{"formula": "RbKAg2Te2", "sg": "P-3m1", "case": "(11-20) slab, 11.8 Å film", "xc": "SG4", "calculated minimum direct band gap [eV]": 1.248}
{"formula": "SbVO4", "sg": "I4_1md", "xc": "HSE06 hybrid DFT", "calculated HOMO-LUMO energy gap ΔE_HL [eV]": 1.704, "highest spin moment of any atom [Bohr magnetons]": 1.641}
{"formula": "Si11C", "sg": "Pmm2", "case": "substitutional Bi on the Si site (site 5 of 7), 1 in 44", "xc": "r²SCAN+SOC", "remark": "doubtful: it includes the strain energy of another functional's geometry", "substitution energy [eV]": 1.77}
{"formula": "Cu2B2S2TeSe", "sg": "C2", "xc": "HSE06 hybrid DFT", "bulk modulus K [GPa]": 92}
{"formula": "cubic perovskite SrSiO3", "case": "substitutional Bi on the Si site, 1 in 8", "xc": "DFT (PBEsol)", "remark": "doubtful: the cell isn't fully relaxed", "substitution energy [eV]": 7.08}
{"formula": "RhAu2Bi4", "sg": "C2/m", "case": "neutral Au-on-Rh antisite, 28-atom cell, from the pure elements", "xc": "DFT (PBEsol)", "formation energy [eV]": 0.46}
{"formula": "Zr4Zn3Al", "sg": "P4/mmm", "case": "(110) slab, 6.5 Å film", "xc": "DFT-LDA", "calculated energy gap [eV]": 0.00}
{"formula": "Ni2AuInSb", "sg": "P3m1", "case": "neutral Sb vacancy, 45-atom cell", "xc": "OFR2", "mean density of states in a window of roughly ±0.4 eV centred on E_F [states/eV per atom]": 0.508}
{"formula": "LaO2", "sg": "P-1", "xc": "vdW-DF2", "mean density of states in a window of roughly ±0.2 eV centred on E_F [states/eV per atom]": 0.727}
{"formula": "Pb2ZnHgTe4", "sg": "P2/m", "xc": "r2SCAN meta-GGA", "unit-cell parameter a [Å]": 7.643, "length of lattice vector b [Å]": 4.386, "c-axis lattice parameter [Å]": 7.642, "density ρ [g cm⁻³]": 8.194, "mean distance to the closest neighbouring atom [Å]": 3.035, "mean nearest-neighbour (NN) distance of zinc for a coordination number of 6 [Å]": 2.960}
{"formula": "NaTi2O4", "sg": "Fd-3m", "case": "neutral Na vacancy, 28-atom cell", "xc": "PBEsol+DMFT", "maximum dynamically screened moment of a d shell in the paramagnetic state [Bohr magnetons]": 0.332, "largest unscreened (instantaneous) d-shell local moment [Bohr magnetons]": 1.321}
{"formula": "Cd5ZnS4Se2", "sg": "Cm", "case": "neutral Cd vacancy (site 2 of 5), 24-atom cell, from the pure elements", "xc": "MACE-MPA-0 (machine-learned potential)", "formation energy [eV]": 2.73}
{"formula": "BaMgZn2Al2", "sg": "P-3m1", "case": "neutral Zn interstitial, 24-atom cell, from the pure elements", "xc": "DFT (PBEsol)", "formation energy [eV]": 0.64}
{"formula": "K2AgVSe4", "sg": "Fddd", "xc": "DFT (PBEsol)", "atomic volume [Å³ per atom]": 27.7, "measured": "volume 28.67 Å³/atom (diffraction)"}
{"formula": "ε-In2S3", "case": "(11-20) slab, 9.9 Å film", "xc": "HSE12s", "calculated minimum direct band gap [eV]": 1.555, "measured": "bulk In2S3 (β, I41/amd): smallest direct gap 2.03 eV (300 K, optical)"}
{"formula": "IrIn", "sg": "C2/m", "case": "(010) surface, 4.4 Å film", "xc": "r2SCAN meta-GGA", "surface energy γ [J m-2]": 1.24}
{"formula": "NiNbP2", "sg": "P63/mmc", "xc": "HSE06 hybrid DFT", "calculated energy gap [eV]": 0.00}
{"formula": "orthorhombic Cu2GeSe3", "sg": "Imm2", "case": "substitutional Ru on the Cu site, 1 in 10", "xc": "r2SCAN meta-GGA", "mean density of states in a window of roughly ±0.4 eV centred on E_F [states/eV per atom]": 0.260}
{"formula": "Tl2Cu2HfSe4", "sg": "C2/m", "case": "(010) slab, 3.8 Å film", "xc": "r²SCAN+rVV10+SOC", "remark": "doubtful: it includes the strain energy of another functional's geometry", "surface energy γ [J m-2]": 0.43}
{"formula": "pyrite-type GeN2", "sg": "Pa-3", "case": "Bi substituting for Ge, 1 in 8", "xc": "DFT-LDA", "remark": "doubtful: it includes the strain energy of another functional's geometry", "substitution energy [eV]": 4.95}
{"formula": "ErFe2Si2", "sg": "I4/mmm", "case": "(100) surface, 3.9 Å film", "xc": "DFT (PBEsol)", "surface energy γ [J m-2]": 2.20}
{"formula": "KHS", "sg": "R3m", "case": "(11-20) slab, 7.4 Å film", "xc": "HISS", "calculated minimum direct band gap [eV]": 4.415}
{"formula": "YbZn2As2", "sg": "P-3m1", "case": "neutral Yb vacancy, 30-atom cell", "xc": "vdW-DF-cx", "remark": "doubtful", "mean density of states in a window of roughly ±0.4 eV centred on E_F [states/eV per atom]": 0.243}
{"formula": "CuAu-type NbIr", "case": "substitutional W on the Ir site, 1 in 16", "xc": "r2SCAN meta-GGA", "unit-cell parameter a [Å]": 2.873, "c-axis lattice parameter [Å]": 3.870, "mean dopant-site bond length (CN = 12) [Å]": 2.885, "atomic volume change ΔΩ/Ω_0 [%]": 0.806}